Formula & Space group & Case & Theory & Remark & Result & measured \\
\hline
ruthenium cobalt nickel silicide (RuCoNiSi6) & I4mm, tetragonal & at 6 GPa & PBE & - & average DOS within approximately ±0.2 eV of the Fermi level 0.348 states/eV per atom & - \\
NbSbO5 & Cc & -0.8% biaxial strain in the (001) plane & PBE & - & strain energy per atom 1.367 meV/atom; average in-plane stress (tensile positive) -1.967 GPa & - \\
magnesium zinc oxide (MgZn2O3) & P3m1, trigonal & at 4 GPa & PBEsol & - & unit-cell edge length a 3.202 angstrom; length of lattice vector c 7.792 angstrom; density ρ 4.873 g cm⁻³; nearest-neighbor distance averaged over all atoms 1.953 angstrom; minimum first-shell distance around Mg 1.945 angstrom; first-shell Mg bond distance (max.) 1.957 angstrom & - \\
tungsten rhenium selenide (WReSe4) & P-6m2, hexagonal & - & LDA & - & magnetic moment 0.0 μB/atom & - \\
C6Si5Sn & Pm, monoclinic & - & PBEsol & - & CBM effective mass 0.29 mₑ & - \\
gadolinium gold arsenide (Gd2AuAs4) & P-4m2, tetragonal & - & SevenNet-0 (machine-learned potential) & - & minimum optical phonon frequency ω_min at the Γ point (imaginary modes negative) -59.17 cm^-1 & - \\
indium sulfide (InS) & C2/m, monoclinic & in the InSe lattice & PET-OMat-S+D3(BJ) (machine-learned potential) & without LO-TO splitting & highest phonon wavenumber at q = 0 (without LO–TO splitting) 264 cm^-1 & unstrained InS (Pnnm): highest zone-centre phonon = 317.6 cm⁻¹ (single crystal, 300 K, Raman scattering) \\
Ti-Pt-Cu-Al compound Ti3Pt2CuAl6 & Imm2, orthorhombic & +3% (010) biaxial strain & LDA & - & unit-cell edge length a 3.957 angstrom; b lattice parameter 3.794 angstrom; length of lattice vector c 23.97 angstrom; density ρ 7.007 g cm⁻³; nearest-neighbor distance averaged over all atoms 2.669 angstrom; minimum first-shell distance around Pt 2.602 angstrom & - \\
ordered LiTa0.5Nb0.5O3 & R-3, rhombohedral & +2.4% (0001) biaxial strain & PBEsol & - & unit-cell edge length a 5.290 angstrom; length of lattice vector c 13.50 angstrom; density ρ 5.844 g cm⁻³; nearest-neighbor distance averaged over all atoms 2.003 angstrom; minimum first-shell distance around Nb 1.988 angstrom; first-shell Nb bond distance (max.) 1.988 angstrom & - \\
2H-Se2W & - & -0.8% (0001) biaxial strain & LDA & - & cell volume per atom 19 A^3/atom & unstrained Se2W (P63/mmc): volume = 20.26 Å³/atom (diffraction) \\
TiF3 & - & sheet & HSEsol & - & largest atomic spin magnetic moment 0.930 μ_B & - \\
calcium vanadium sulfide (CaVS3) & P4mm, tetragonal & - & PBE & - & density ρ 2.731 g cm⁻³; nearest-neighbor distance averaged over all atoms 2.372 angstrom; unit-cell edge length a 4.488 angstrom; length of lattice vector c 5.651 angstrom; ⟨dNN⟩ (V site, 5-fold coordination) 2.309 angstrom & - \\
wurtzite GaN & - & +2.4% strain applied along the [1-100] axis & Stillinger-Weber (force field) & - & minimum optical phonon frequency ω_min at the Γ point (imaginary modes negative) 169.8 cm^-1 & - \\
lanthanum yttrium aluminum oxide (LaYAl2O6) & I-42m, tetragonal & +0.5% strain applied along the [001] axis & SevenNet-l3i5 (machine-learned potential) & - & strain energy per atom 0.204 meV/atom; uniaxial stress (+ tensile, − compressive) 1.220 GPa & - \\
ordered Cd0.8Hg0.2S & I-4, tetragonal & - & MACE-MPA-0 (machine-learned potential) & - & bulk modulus K 51 GPa & - \\
CN8Si5 & I-4, tetragonal & -1.5% strain applied along the [001] axis & PBEsol & doubtful & hole eff. mass (directional harmonic avg.) 1.465 mₑ & - \\
scandium indium aluminum oxide (ScInAl2O6) & P-3m1, trigonal & - & SevenNet-0 (machine-learned potential) & - & Hill shear modulus 85.24 GPa; Young's modulus (Voigt–Reuss–Hill average) 221.9 GPa; elastic stiffness constant C11 278.8 GPa; elastic stiffness constant C12 142.3 GPa; elastic stiffness constant C13 135.9 GPa; elastic stiffness constant C33 293.0 GPa & - \\
BaTiF6 & R-3 & - & PBE & - & density ρ 2.887 g cm⁻³; nearest-neighbor distance averaged over all atoms 1.983 angstrom; unit-cell edge length a 6.168 angstrom; ⟨dNN⟩ (Ti site, 6-fold coordination) 1.892 angstrom & - \\
SnHfS4 & P-3m1 & on the lattice of SnPtS4 & PET-OMAD-S+D3(BJ) (machine-learned potential) & doubtful: it relaxed to a cell whose proportions differ from the given one's by over 8%; without LO-TO splitting & highest phonon wavenumber at q = 0 (without LO–TO splitting) 375 cm^-1 & - \\
Mo-Ag compound MoAg & Cmmm, orthorhombic & +1.2% (010) biaxial strain & PW91 & doubtful: it relaxed to a cell whose proportions differ from the given one's by over 8% & average DOS within approximately ±0.2 eV of the Fermi level 0.715 states/eV per atom; average vF 5.253 10⁵ m/s; strain energy per atom 2.287 meV/atom; average in-plane stress (tensile positive) 1.843 GPa & - \\
PdAg4Cd2In & R-3m & at 3 GPa & PBE & - & unit-cell edge length a 4.675 angstrom; length of lattice vector c 23.19 angstrom; density ρ 9.961 g cm⁻³; nearest-neighbor distance averaged over all atoms 2.826 angstrom; minimum first-shell distance around Ag 2.784 angstrom; first-shell Ag bond distance (max.) 3.361 angstrom & - \\
ordered Zn0.5Cd0.5WO4 & P2, monoclinic & +0.8% strain applied along the [100] axis & r2SCAN & - & strain energy per atom 0.350 meV/atom; uniaxial stress (+ tensile, − compressive) 1.103 GPa & - \\
WRuO4 & Pmmm & - & r2SCAN & doubtful: it includes the strain energy of another functional's geometry & formation energy -1.6 eV atom⁻¹ & - \\
Co-Pd-Ni compound Co6PdNi & Pm, monoclinic & - & EAM (force field) & without LO-TO splitting & highest phonon wavenumber at q = 0 (without LO–TO splitting) 307 cm^-1 & - \\